Calculated properties

BaPtGe (P213)
functional: r2SCAN meta-GGA
solar absorptivity of a planar surface: 53 %
localised surface plasmon Q factor (−ε1/ε2) for 633 nm light: 0.00
reflectance at 633 nm: 41 %
daylight transmittance at a film thickness of 10 nm: 31 %
ΔR between polarizations at 633 nm: 0 points
⟨ε2^inter⟩ (λ = 800–2500 nm): 20.5

magnesium thioaluminate (MgAl2S4) (I-42m)
functional: PBEsol, Reuss's bound at 300 K
PBEsol-calculated K_Reuss at 300 K: 41 GPa

CuGaAl (F-43m)
functional: r2SCAN meta-GGA
formation energy: -0.2 eV atom⁻¹

CsTlSb2O4 (C2)
functional: r2SCAN+rVV10
cell volume per atom: 22 A^3/atom

BaGaSiH (P3m1)
functional: r2SCAN+D3
cell volume per atom: 20 A^3/atom
experimental value: volume 21.11 Å³/atom (diffraction)

lead chloride iodide (PbICl) (C2/m)
functional: r2SCAN+rVV10
volumetric mass density: 6.40 g/cm3
decomposition energy (negative if stable): 37 meV/atom
cohesive energy: 3.02 eV atom⁻¹

RhPb2 (I4/mcm)
functional: DFT (PBEsol)
ω_log: 8.9 meV
λL (clean limit): 54 nm
intrinsic coherence length ξ0: 634 nm
λep⟨(ħω)²⟩: 55 meV²

LuAgPb (F-43m)
functional: DFT (PBEsol)
ω_log: 9.0 meV
λep⟨(ħω)²⟩: 12 meV²